Simulation summary

TiNb₃S₅Se₃ (P3m1) / HSE / theoretical bandgap: 0.00 eV
LaTi₂Zn₄ (I4/mmm) / PET-OMat-S (machine-learned potential) / ΔHf: -0.26 eV per atom
Cu₂ZnSnS₃Se (P1) / HSE / theoretical Eg (direct): 1.288 eV
NiPtCu₈ (P4/m), (001) plane strained biaxially by +0.8% / GGA-PBEsol (remark: without LO-TO splitting) / top zone-centre optical mode: 256 1/cm
CaMoN₂ (P6₃/mmc) / optB88-vdW+SOC (remark: doubtful: the gap is so narrow that the bands may be crossed or inverted) / theoretical bandgap: 0.08 eV
BaSr₂CaSe₄ (Cmmm), (010) plane strained biaxially by +1.5% / GGA-PBEsol (remark: without LO-TO splitting) / top zone-centre optical mode: 188 1/cm
SrMg2PAs (P3m1) / HSE / θD^el: 400.4 K
Pt8Pd3Au (C2/m) / optB88-vdW / theoretical bandgap: 0.00 eV
Be₂RuH₆ (Fm3̄m) / r²SCAN / calculated density: 3.781 g/cm3 / average nearest-neighbor distance: 1.742 angstrom / lattice parameter a: 6.035 angstrom / average distance from the Be site to its 12 nearest neighbors: 2.137 angstrom
MgZn₃Se₂Te₂ (Cm) / GGA-PBEsol / ΔHf: -0.64 eV per atom
CdAlInSeTe₃ (P1) / r²SCAN+D3(BJ)-ATM / cell volume per atom: 32.1 Å³/atom
FeSb₂ (I4/mcm) / HSE / theoretical bandgap: 0.00 eV; vs observed: FeSb2 (Pnnm): band gap 0.03 eV (single crystal, thermally activated resistivity)
MgZrZn (P4/nmm) / r²SCAN / frequency of the lowest Γ-point optical mode (negative values denote imaginary frequencies): 77.25 1/cm
Sr2PdPtCd6 (Amm2) / r²SCAN / calculated density: 7.753 g/cm3 / average nearest-neighbor distance: 2.849 angstrom / lattice parameter a: 6.194 angstrom / lattice parameter b: 6.244 angstrom / first-shell ⟨d⟩ at the Cd site: 2.773 angstrom
RuRh2Ag (P4/mmm) / GGA-PBEsol / DOS near EF (about ±0.2 eV): 0.889 states/eV per atom / avg. Fermi velocity vF: 4.660 10⁵ m/s / G_Hill: 118.8 GPa / aggregate Young's modulus Y (VRH): 304.4 GPa / elastic stiffness coefficient c11: 465.7 GPa / elastic stiffness coefficient c12: 96.77 GPa
MgTi2Ta (Cmmm) / PET-MAD-S 1.6 (machine-learned potential) (remark: doubtful: it relaxed to a cell whose proportions differ from the given one's by over 8%) / bulk modulus K: 90 GPa
CuGaS₂ (Cc) / TPSSh / theoretical Eg (direct): 1.745 eV; vs observed: CuGaS2 (I-42d): band gap 2.4 eV
TaMoSe₂Te₂ (P3m1), (0001) plane strained biaxially by +1.6% / BEEF-vdW / cell volume per atom: 26.1 Å³/atom
AgCNTe (Pnnm) / HSE / calculated density: 3.917 g/cm3 / average nearest-neighbor distance: 1.654 angstrom / lattice parameter a: 7.857 angstrom / lattice parameter b: 11.95 angstrom / c: 4.723 angstrom / first-shell ⟨d⟩ at the Te site: 2.037 angstrom
half-Heusler MnCoTe, [111] axis strained uniaxially by +1.5% / r²SCAN / net magnetization: 1.33 μB/atom
TaZnGaSi (I4̄m2) / HISS / DOS near EF (about ±0.2 eV): 0.292 states/eV per atom / avg. Fermi velocity vF: 5.175 10⁵ m/s / G_Hill: 98.79 GPa / aggregate Young's modulus Y (VRH): 244.8 GPa / elastic stiffness coefficient c11: 278.4 GPa / elastic stiffness coefficient c12: 152.8 GPa
Ca3Ta2O8 (R-3m) / DD-RSH-CAM / theoretical bandgap: 7.34 eV
WHfS₄ (P6̄m2) / MS-B86bl (remark: doubtful: it includes the strain energy of another functional's geometry) / ΔHf: -0.91 eV per atom
ScZnGa5 (P4/mmm) / HSE / ΔHf: -0.22 eV per atom
Cu₃Pt (Pmm2) / MS-PBEl / ΔHf: -0.10 eV per atom; vs observed: Cu3Pt (Pm-3m): formation enthalpy -43.2 kJ/mol, or -0.112 eV per atom
AgGa₃P₂Se₂ (P4̄m2) / GGA-PBEsol / bulk modulus K: 71 GPa
Ag₅Al₃ (P4/mmm) / r²SCAN / cell volume per atom: 16.3 Å³/atom
Cs₂NaZnF₆ (Fm3̄m) / SevenNet-l3i5 (machine-learned potential) / cell volume per atom: 17.5 Å³/atom
Ti₂Ru₃Al (P4/mmm), (001) plane strained biaxially by +3.6% / AM05 / DOS near EF (about ±0.2 eV): 0.485 states/eV per atom / E_strained − E_unstrained: 46.63 meV atom⁻¹ / average in-plane normal stress (+ tensile, − compressive): 14.68 GPa
HfSn₂GeO₈ (Pmmm) / CAM-B3LYP / theoretical bandgap: 6.24 eV
PbTe (P6₃/mmc), [112̄0] axis strained uniaxially by -0.8% / r²SCAN / cell volume per atom: 35.3 Å³/atom; vs observed: unstrained PbTe (Fm-3m): volume 33.60 Å³/atom (diffraction)
Mg₂Sc₂Au₄B (I4/mmm) / HSE / theoretical bandgap: 0.00 eV